Within rVV10, C15 LaPt2 is found to have an a-axis lattice constant of 7.952 angstrom. Measurements on it find a = 7.776 Å (C15). Within MS2, K2AgVS4 in Fddd is found to have an a-axis lattice constant of 5.754 angstrom, a unit cell dimension b of 13.059 angstrom and a unit cell dimension c of 22.383 angstrom. In experiments on K2AgVS4 (Fddd), a = 5.807, b = 12.939, c = 22.296 Å (diffraction, on the paper's own axes). Within r2SCAN0, LiNO3 in R-3c is found to have an a-axis lattice constant of 4.638 angstrom and a unit cell dimension c of 14.931 angstrom. When it is measured, a = 4.692, c = 15.206 Å (calcite type (NaNO3 structure), hexagonal cell, 293 K). Cu2NiSn in Fm-3m was studied in r2SCANh, where its a-axis lattice constant equals 5.991 angstrom. When it is measured, a = 5.966 Å. Pb3(B3O7)(NO3) in Pnma was studied in r2SCAN0, where its a-axis lattice constant equals 10.327 angstrom, its unit cell dimension b equals 7.914 angstrom and its unit cell dimension c equals 11.165 angstrom. Experiment gives it a = 10.348, b = 7.891, c = 11.212 Å (293 K, diffraction, on the paper's own axes). rhombohedral LiNbO3 in R3c was studied in SCAN, where its a-axis lattice constant equals 5.126 angstrom and its unit cell dimension c equals 13.871 angstrom. In experiments on it, a = 5.147, c = 13.856 Å (trigonal, distorted ilmenite type, single crystal). Within PBEsol, olivine-type Tm2ZnS4 is found to have an a-axis lattice constant of 13.189 angstrom, a unit cell dimension b of 7.691 angstrom and a unit cell dimension c of 6.202 angstrom. Experiment gives it a = 13.308, b = 7.769, c = 6.285 Å (diffraction, on the paper's own axes). chalcopyrite AgInTe2 was studied in revTPSS, where its a-axis lattice constant equals 6.490 angstrom and its unit cell dimension c equals 12.819 angstrom. As measured, it has a = 6.42, c = 12.59 Å (chalcopyrite, 298 K). alpha-Sn in Fd-3m was studied in revPBE+D3, where its a-axis lattice constant equals 6.553 angstrom. As measured, it has a = 6.49 Å (293 K, semiconducting tin). chalcopyrite CuAlS2 in I-42d was studied in BLYP, where its a-axis lattice constant equals 5.436 angstrom and its unit cell dimension c equals 10.689 angstrom. Experiment gives it a = 5.32, c = 10.43 Å (chalcopyrite, 298 K). Ag8GeS6 in Pna21 was studied in PBE (remark: it relaxed far from the starting structure), where its a-axis lattice constant equals 15.289 angstrom, its unit cell dimension b equals 7.630 angstrom and its unit cell dimension c equals 10.735 angstrom. In experiments on it, a = 15.147, b = 7.47, c = 10.585 Å (298 K, powder XRD, on the paper's own axes). α-Nb2C in Pnma was studied in revPBE+D3, where its a-axis lattice constant equals 10.813 angstrom, its unit cell dimension b equals 3.054 angstrom and its unit cell dimension c equals 4.911 angstrom. Within optB86b-vdW, LiBa4Ga5Se12 in P-421c is found to have an a-axis lattice constant of 13.662 angstrom and a unit cell dimension c of 6.530 angstrom. When it is measured, a = 13.591, c = 6.515 Å (93 K, diffraction). NaCl-type LaSe was studied in LDA, where its a-axis lattice constant equals 5.976 angstrom. In experiments on it, a = 6.06 Å (rock-salt). CsInTe2 in C2/c was studied in rVV10 (remark: it relaxed far from the starting structure), where its a-axis lattice constant equals 12.571 angstrom, its unit cell dimension b equals 12.553 angstrom, its unit cell dimension c equals 18.231 angstrom and its unit cell parameter beta equals 103.16 degrees. Within PBE+D3, BaFe12O19 in P63/mmc (remark: D3 may have made this false) is found to have an a-axis lattice constant of 5.838 angstrom and a unit cell dimension c of 23.066 angstrom. Experimentally, it has a = 5.891, c = 23.206 Å (powder, XRD Rietveld refinement). C15 LaRh2 in Fd-3m was studied in r2SCAN0, where its a-axis lattice constant equals 7.598 angstrom. In experiments on it, a = 7.647 Å (diffraction). Within PBE, AgTe in Pnma is found to have an a-axis lattice constant of 20.117 angstrom and a unit cell dimension c of 4.837 angstrom. Experiment gives it a = 20.1, b = 8.882, c = 4.614 Å (diffraction, on the paper's own axes). Within MS2, BaZnF4 in Cmc2_1 is found to have an a-axis lattice constant of 4.211 angstrom, a unit cell dimension b of 14.500 angstrom and a unit cell dimension c of 5.827 angstrom. When BaZnF4 (Cmc21) is measured, a = 4.197, b = 14.546, c = 5.839 Å (295 K, diffraction, on the paper's own axes). zinc-blende ZnSe in F-43m was studied in revPBE+D3, where its a-axis lattice constant equals 5.628 angstrom. Experimentally, it has a = 5.667 Å (zinc blende, 300 K). Within optB88-vdW, marcasite-type RuSb2 is found to have an a-axis lattice constant of 6.019 angstrom, a unit cell dimension b of 6.764 angstrom and a unit cell dimension c of 3.243 angstrom. Experiment gives it a = 5.951, b = 6.674, c = 3.179 Å (diffraction, on the paper's own axes). Within PBE0, hexagonal Na3Sb in P63/mmc is found to have an a-axis lattice constant of 5.330 angstrom and a unit cell dimension c of 9.480 angstrom. When it is measured, a = 5.366 Å. Ba2Cu3O4Cl2 in I4/mmm was studied in optB88-vdW, where its a-axis lattice constant equals 5.551 angstrom and its unit cell dimension c equals 13.871 angstrom. Experiment gives Ba2Cu3O4Cl2 (I4/mmm) a = 5.517, c = 13.808 Å (diffraction). Within HSE06, Pb2O3 in P2_1/c is found to have an a-axis lattice constant of 7.611 angstrom, a unit cell dimension b of 5.651 angstrom, a unit cell dimension c of 7.881 angstrom and a unit cell parameter beta of 112.93 degrees. Within PBE0, spessartine (Mn3Al2Si3O12) is found to have an a-axis lattice constant of 11.612 angstrom. Measurements on it find a = 11.614 Å (spessartine, synthetic end member). Within r2SCANh, beta-SeCl4 is found to have an a-axis lattice constant of 16.868 angstrom, a unit cell dimension b of 10.068 angstrom, a unit cell dimension c of 15.285 angstrom and a unit cell parameter beta of 116.80 degrees. Within BEEF-vdW, cubic BaF2 in Fm-3m is found to have an a-axis lattice constant of 6.312 angstrom. As measured, BaF2 (Fm-3m) has a = 6.184 Å (single crystal). A15 Mo3Si in Pm-3n was studied in revPBE+D3, where its a-axis lattice constant equals 4.829 angstrom. As measured, it has a = 4.893 Å (Cr3Si type, annealed). Within SCAN, cubic perovskite TlMnCl3 is found to have an a-axis lattice constant of 4.981 angstrom. In experiments on TlMnCl3 (Pm-3m), a = 5.025 Å (X-ray powder photographs). Cs2CuNbSe4 in Fddd was studied in r2SCAN+D3, where its a-axis lattice constant equals 5.777 angstrom, its unit cell dimension b equals 14.504 angstrom and its unit cell dimension c equals 25.303 angstrom. When it is measured, a = 5.804, b = 14.486, c = 25.418 Å (293 K, diffraction, on the paper's own axes). Within r2SCAN+D4, zinc-blende CdS in F-43m is found to have an a-axis lattice constant of 5.856 angstrom. Experiment gives it a = 5.83 Å (zincblende, 300 K). Within r2SCANh, Cs2Ag2TiS4 in P4_2/mcm is found to have an a-axis lattice constant of 6.069 angstrom and a unit cell dimension c of 13.775 angstrom. When Cs2Ag2TiS4 (P42/mcm) is measured, a = 6.024, c = 13.566 Å (153 K, X-ray diffraction).